PET-OMat-S (machine-learned potential) predicts that Be₃Na₂S₄ (No. 187) has an incompressibility of 37 GPa.

r²SCAN predicts that magnesium oxide has a me* of 0.35 m₀.

When H2S (P42) is measured, the volume is 15.50 Å³/atom (diffraction). PET-OMat-S+D3(BJ) (machine-learned potential) predicts that H2S (P42nm) has a volume per atom of 14 Å³ per atom.

GGA-PBE gives Li₅Cl₄Br (No. 139) an orientationally averaged effective hole mass (harmonic average) of 1.074 m₀.

HSE06@PBE gives alpha-sodium disulfide (No. 189) (at 1 GPa) a calculated Eg^dir of 2.814 eV.

GGA-PBEsol gives Al₄P₂NSb (No. 25) a calculated energy band gap of 0.0 eV.

rev-vdW-DF2 predicts that SnCaCl₄ (No. 129) (at 3 GPa) has a me* of 0.54 m₀.

PBE+D3(BJ) gives Sn₂SSe₃ (No. 164) (+2% uniaxial strain along [1-100]) a me* of 0.29 m₀.